MgNiO2 (I4_1/amd); HSE06; free path beyond which half of the heat is carried at 300 K by the Boltzmann equation in HSE06: 395.0 nm; share of the heat-carrying phonons' scattering that is by four-phonon collisions at 300 K by the Boltzmann equation in HSE06: 6.1 %
NbO2 (P2_1/c); optB86b-vdW; energy of formation: -2.71 eV per atom [measured: NbO2 (I41/a): formation enthalpy -796.2 kJ/mol (298 K)]
BAs3O6 (P21); r2SCAN; net moment: 0.00 μB per atom
Ge3Se2S (Pnma); r2SCAN+rVV10; volume: 22.9 Å³ per atom
BiSn2O6 (P42/mnm); r2SCAN+rVV10; plasma frequency along a: 2.57 eV; plasma frequency along b: 2.57 eV; plasma frequency along c: 1.11 eV; highest plasma frequency of any direction: 2.57 eV
Sc4ON3 (Pm-3m); r2SCAN; resistivity at 300 K: 12.1 μΩ cm
Ruddlesden-Popper Sr3Hf2O7 (Cmc2_1); r2SCAN; density: 6.95 g/cm³; energy above competing phases: 6 meV/atom; cohesive energy: 6.70 eV/atom
ZrTaN (P4/nmm); r2SCAN; volume: 14.5 Å³ per atom
RbNaMgBr3Cl (Pmc21); r2SCAN; shear modulus: 13 GPa; Young's modulus: 32 GPa
Al2B5 (C2/m); r2SCAN; energy of formation: -0.03 eV per atom
BeB2Se4 (I-4), bands: hse06, direction: slowest, kelvin: 300, field: 100, length: 50; ensemble Monte Carlo (on r2SCAN's valleys corrected by HSE06); maximum drift velocity of electrons, in the slowest direction: 1.14 10⁷ cm/s; field at which electrons reach 90% of their maximum velocity, in the slowest direction: 60 kV/cm; fall of the electrons' velocity between the field of its maximum and twice that field, in the slowest direction: 10 %; drift velocity of electrons at 100 kV/cm, in the slowest direction: 1.13 10⁷ cm/s; mean energy of electrons at 100 kV/cm, in the slowest direction: 0.143 eV; mean velocity of electrons over their first 50 nm at 100 kV/cm, in the slowest direction: 1.17 10⁷ cm/s
Cs2BaW2O8 (C2/c); HSE06; calculated least direct gap: 6.58 eV; calculated band gap with spin-orbit coupling: 6.58 eV
hexagonal VB2; r2SCAN; energy of formation: -0.77 eV per atom [measured: formation enthalpy -212 kJ/mol (at 298 K, by solute-solvent drop calorimetry)]
zincblende GaN (F-43m), temperature: 300; r2SCAN; lattice thermal conductivity in its best direction at 300 K by the Boltzmann equation in r2SCAN: 224.11 W/(m K); mean lattice thermal conductivity with one isotope of each element at 300 K by the Boltzmann equation in r2SCAN: 322.78 W/(m K); share of the heat-carrying phonons' scattering that is by four-phonon collisions at 300 K by the Boltzmann equation in r2SCAN: 5.8 %; free path beyond which half of the heat is carried at 300 K by the Boltzmann equation in r2SCAN: 291.8 nm; lattice thermal conductivity along a at 300 K by the Boltzmann equation in r2SCAN: 224.11 W/(m K); lattice thermal conductivity along b at 300 K by the Boltzmann equation in r2SCAN: 224.11 W/(m K) [measured: GaN (P63mc): thermal conductivity 2 W/(cm K), or 200 W/(m K) (single crystal, 1e+18 carriers per cm³, in the basal plane, 298 K, n-type, laser flash)]
Sc3InS6 (R3); r2SCAN; lattice thermal conductivity along a at 300 K by the Boltzmann equation in r2SCAN: 2.75 W/(m K); lattice thermal conductivity along b at 300 K by the Boltzmann equation in r2SCAN: 2.75 W/(m K); lattice thermal conductivity along c at 300 K by the Boltzmann equation in r2SCAN: 3.14 W/(m K); free path beyond which half of the heat is carried at 300 K by the Boltzmann equation in r2SCAN: 47.9 nm; mean lattice thermal conductivity with one isotope of each element at 300 K by the Boltzmann equation in r2SCAN: 2.88 W/(m K); share of the heat-carrying phonons' scattering that is by four-phonon collisions at 300 K by the Boltzmann equation in r2SCAN: 5.9 %
InSbS (C2/m); HSE06+D3; highest vibration at Γ, without the longitudinal shift, in HSE06: 289 cm⁻¹; scattering efficiency of the strongest Raman line above 50 cm⁻¹ in HSE06: 8641.3 10⁻⁹ per cm and steradian; share of the strongest Raman line in the spectrum's area, in HSE06: 36 %; scattering efficiency of all the Raman lines above 50 cm⁻¹, longitudinal ones aside, in HSE06: 23857.5 10⁻⁹ per cm and steradian; frequency of the strongest Raman line in HSE06: 195 cm⁻¹